Computed values

We ran hybrid DFT (HSE06) on Cs2IrClBr5(100) in I4mm (3.7 Å thin film) (remark: doubtful: it includes the strain energy of another functional's geometry) and found that its surface energy is 0.1 J/m2. We ran vdW-DF-cx on the (110) surface of MgZrIrAl in F-43m (6.8 Å film) and found that its calculated band gap is 0.0 eV. We ran HISS+SOC on ordered Ba0.5Sr0.5AgTeF in P4mm and found that its calculated widest gap near the Fermi level is 2.398 eV and its calculated gap between filled and empty levels is 2.398 eV. We ran DFT (PBEsol) on In6P2As3Sb in P2/m and found that its volume is 23 Å³/atom. We ran DFT (r2SCAN) on a W_Mg center in zinc-blende MgSe (1-in-27 replacement) and found that its lattice constant a is 5.947 Å, its mean distance from the doped site to its 4 nearest neighbours is 2.579 Å and its change in volume per atom is -0.022 %. When Ni3Al in Pmmn is calculated with hybrid DFT (HSE06), the density of states within about 0.2 eV of the Fermi level is 0.524 states/eV per atom. When Ba2LaRuO6 in P-1 is calculated with DFT (r2SCAN) (remark: not the ground state; doubtful: differences from other cells or methods may come from unequal k-meshes, smearings or other settings), the largest spin moment on one atom is 1.820 μB. When Ba2LaRuO6 (P-1) is measured, the ordered moment is 1.96 μB (powder, for Ru, neutron diffraction). When Ca2CdI6 in P-31m is calculated with r2SCAN+rVV10, the volume is 39 Å³/atom. When Na2Fe2OSe2(100) in I4/mmm (4.0 Å thin film) is calculated with DFT (r2SCAN), the electron affinity is 3.4 eV. When a neutral V_La center in LaCu2O4 in I41/a (cell size N_atoms = 28) is calculated with DFT (r2SCAN), the mean outward shift of the defect site's first shell of neighbours is 0.115 Å and the largest shift of a host atom is 0.205 Å. We ran hybrid DFT (HSE06) on Co8In(001) in I4/mmm (3.6 Å thin film) (remark: doubtful: the cells may be in different spin or electronic states, so their differences needn't come from the stated change) and found that its density of states within about 0.2 eV of the Fermi level is 0.244 states/eV per atom, its spin polarisation near the Fermi level is 4.09 % and its largest spin moment on one atom is 2.120 μB. We ran r2SCAN+SOC on a neutral Ge vacancy (site 3 of 3) in Sn2Ge3Se2Te3 in R3m (40-atom cell, from the pure elements) (remark: doubtful: it includes the strain energy of another functional's geometry) and found that its formation energy is -0.2 eV. When Ir3Co4Pt in P4mm is calculated with DFT (PBEsol), the density of states within about 0.4 eV of the Fermi level is 1.302 states/eV per atom, the spin polarisation near the Fermi level is -15.61 % and the largest spin moment on one atom is 1.726 μB. When a Hf_Sc center (site 2 of 3) in Sc5SeS5 in P-1 (1-in-15 replacement) is calculated with HISS, the density of states within about 0.4 eV of the Fermi level is 0.285 states/eV per atom. When an As_Te center in KHgTlTe in F-43m (1-in-8 replacement) is calculated with DFT (r2SCAN), the substitution energy is 2.2 eV. We ran DFT (PBEsol) on a neutral Ti_Co center in TiCoSn in P63/mmc (cell size N_atoms = 36) and found that its density of states within about 0.4 eV of the Fermi level is 0.880 states/eV per atom.